Calculated properties

When HgZnSiTe₄ [#82] is calculated with HSE06 hybrid DFT, the computed least direct gap is 1.42 eV.

When ZnMnSi₂O₆ [#15] is calculated with r2SCAN+U, the formation energy is -2.63 eV/atom.

We ran r2SCAN meta-GGA on TlBiF₆ [#174] and found that its volume is 14.1 Å³/atom.

When Ac₂CoMnO₆ [#12] is calculated with r2SCAN+U, the lead of parallel spins over the best other order is 16 meV per magnetic atom.

When LiGe [#88] is calculated with r2SCAN meta-GGA, the computed band gap is 0.00 eV.

As measured, SiAs2 (Pbam) has a density of 4.3 g/cm³. When SiAs₂ [#143] is calculated with r2SCAN+rVV10, the density is 4.37 g/cm³, the cohesive energy is 3.64 eV/atom and the states at Fermi level is 0.123 per eV per atom.

When BaBi₂O₄ [#12] is calculated with r2SCAN+rVV10, the net magnetic moment is 0.00 μB/atom.

When SeS [#5] is calculated with G0W0 with spin-orbit coupling, the computed band gap is 2.36 eV.

We ran r2SCAN+U fit to orders, mean field on cubic CsFeO₂ (transition: Néel) and found that its mean-field Néel temperature by the fit to orders is 1533 K.

We ran r2SCAN meta-GGA on BaBiBS₄ [#12] and found that its energy given off on taking up O2 is 6.51 eV per molecule and its mass that the first step takes up as O2 is 4.3 %.

When SrZn₂P₂ [#164] is calculated with r2SCAN meta-GGA, the electronic permittivity is 9.52, the lowest optical vibration at Γ is 86 cm⁻¹ and the highest vibration at Γ, with the longitudinal shift is 321 cm⁻¹.

In experiments on KCuF3 (I4/mcm), the ordered moment is 0.49 μB (for Cu, neutron diffraction). When cubic KCuF₃ is calculated with r2SCAN meta-GGA, the largest atomic moment is 0.77 μB, the magnetisation is 0.18 T and the lead of parallel spins over the best other order is 21 meV per magnetic atom.